Simulation summary

DFT-LDA gives rocksalt stannous sulfide (#225) an isotropic shear modulus μ (Hill approximation) of 36.26 GPa, a Hill-averaged Young's modulus of 91.81 GPa, an elastic stiffness constant C11 of 169.1 GPa, an elastic stiffness constant C12 of 13.58 GPa, an elastic stiffness constant C44 of 20.53 GPa and a Poisson's ratio νH in the Hill approximation of 0.266. In experiments on SnS (Pnma), the shear modulus is 23.11 GPa (polycrystal, 97% dense, ultrasonic speeds), the Young's modulus is 39.6 GPa (ultrasonic pulse echo) and the Poisson's ratio is 0.251 (polycrystal, 97% dense, ultrasonic longitudinal and transverse speeds).
DFT (PBE) predicts that Hf₂Zr₅N₇ (#12) has a DOS near EF (about ±0.4 eV) of 0.315 states/eV per atom.
DFT (r2SCAN) predicts that PtPd₃Si₄ (#6) (+3.6% biaxial strain in (010), no Poisson relaxation) has a calculated bandgap of 0.0 eV.
revPBE gives NiSbSe₄ (#10) (+2.25% biaxial strain in (001), no Poisson relaxation) a calculated bandgap of 0.0 eV.
PET-MAD-S 1.6 (machine-learned potential) predicts that In₆SbAs₂P₃ (#157) (+2% equibiaxial strain in (0001)) has a lowest zone-centre optic mode frequency (negative when imaginary) of 48.29 1/cm.
DFT (PBEsol) predicts that CoPdSi₂ (#4) has a d_min(Si–first shell) of 2.344 angstrom and a longest center-to-vertex distance in the Si coordination polyhedron of 2.984 angstrom.
DFT-LDA gives Ce₃In (#221) a DOS near EF (about ±0.2 eV) of 3.482 states/eV per atom, an average electron speed at the Fermi level of 1.265 10⁵ m/s, a spin polarization near EF of 17.64 % and a highest spin moment of any atom of 0.269 Bohr magnetons.
rSCAN gives RuNiZnSn (P4mm) (remark: doubtful: it includes the strain energy of another functional's geometry) a ΔHf of -0.1 eV per atom.
GFN1-xTB (tight binding) predicts that ordered W₀.₂₅Mo₀.₇₅Se₂ (#187) ([11̄00] axis strained uniaxially by +0.5%) has a calculated bandgap of 0.9 eV.
SevenNet-l3i5 (machine-learned potential) predicts that wurtzite CdSe (P63mc) has a bulk modulus B0 of 45 GPa. Measurements on it find a bulk modulus of 53.2 GPa (ultrasonics).
PET-OMat-S (machine-learned potential) gives D022 Mn₃Ga (+3% [100] uniaxial strain, lateral dimensions fixed) a strain energy of 6.390 meV atom⁻¹ and a uniaxial stress (+ tensile, − compressive) of 6.327 GPa.
DFT (PBEsol) predicts that Pb₂Cd₂SnTe₅ (#160) (+1.5% equibiaxial strain in (0001)) has a strain energy of 2.617 meV atom⁻¹ and a mean biaxial stress (tension positive) of 0.967 GPa.